{"formula": "Al₃InP₂As₂", "sg": "No. 160", "case": "biaxially strained by -1% in the (0001) plane", "xc": "SevenNet-0 (machine-learned potential)", "volume [Å³ per atom]": 23}
{"formula": "NbWS₂Se₂", "sg": "No. 160", "xc": "r2SCAN+rVV10", "volume [Å³ per atom]": 20}
{"formula": "PdTa", "sg": "No. 123", "xc": "r2SCAN+rVV10", "volume [Å³ per atom]": 16}
{"formula": "NbTaSi₃C₅", "sg": "No. 156", "case": "at p = 3 GPa", "xc": "HISS+SOC", "volume [Å³ per atom]": 12}
{"formula": "GaZnCuIr", "sg": "No. 119", "xc": "r2SCAN+SOC", "volume [Å³ per atom]": 13}
{"formula": "Ga₄PSb₃", "sg": "No. 156", "xc": "r2SCAN+SOC", "volume [Å³ per atom]": 27}
{"formula": "Hf3Ru2Pt", "sg": "P4/mmm", "xc": "r2SCAN+rVV10", "volume [Å³ per atom]": 17}
{"formula": "La3SnO", "sg": "Imm2", "xc": "SG4", "volume [Å³ per atom]": 27}
{"formula": "IrSc₅", "sg": "No. 12", "xc": "DFT-PBEsol", "volume [Å³ per atom]": 21}
{"formula": "Al2Se3", "sg": "I41md", "xc": "SevenNet-l3i5 (machine-learned potential)", "volume [Å³ per atom]": 29, "experiment": "Al2Se3 (Cc): volume = 24.63 Å³/atom (diffraction)"}
{"formula": "SiSn", "sg": "No. 45", "xc": "DFT (LDA)", "volume [Å³ per atom]": 23}
{"formula": "PtLaSbO₆", "sg": "No. 149", "case": "biaxially strained by -1.6% in the (0001) plane", "xc": "DFT (LDA)", "volume [Å³ per atom]": 13}